{"formula": "ordered Zr0.5Ti0.5Si2", "sg": "F222", "case": "+1% axial strain in the [001] direction", "xc": "PBEsol", "mean atomic volume [Å³ per atom]": 15.2}
{"formula": "SnHfO4", "sg": "P-42_1m", "case": "+1.5% axial strain in the [110] direction", "xc": "r2SCAN", "lattice constant a [angstrom]": 4.832, "lattice parameter c [angstrom]": 6.391, "density [g/cm^3]": 8.040, "mean NN distance [angstrom]": 2.076, "shortest bond length from O to its first coordination sphere [angstrom]": 2.063, "first-shell O bond distance (max.) [angstrom]": 2.098}
{"formula": "Y4InN5", "sg": "R-3m", "xc": "r2SCAN", "ΔHf [eV per atom]": -1.57}
{"formula": "ferrite (iron)", "xc": "PBEsol", "mean atomic volume [Å³ per atom]": 11.0, "experimental value": "volume = 11.78 Å³/atom (diffraction)"}
{"formula": "Al2PAs", "sg": "R3m", "xc": "PBEsol", "remark": "without LO-TO splitting", "top zone-centre optical mode [cm^-1]": 416}
{"formula": "MgGeO3", "sg": "Cm", "xc": "PBE", "d_avg (Ge site to first-shell neighbours) [angstrom]": 1.877}
{"formula": "CoCu5Sn6", "sg": "R-3", "case": "+3% biaxial strain in the (0001) plane, other dimensions held", "xc": "RPBE", "DOS within ~0.4 eV of EF [states/eV per atom]": 0.517}
{"formula": "InSbSTe2", "sg": "R3m", "xc": "WC", "remark": "doubtful: the gap is so narrow that the bands may be crossed or inverted", "computed band-gap energy [eV]": 0.07}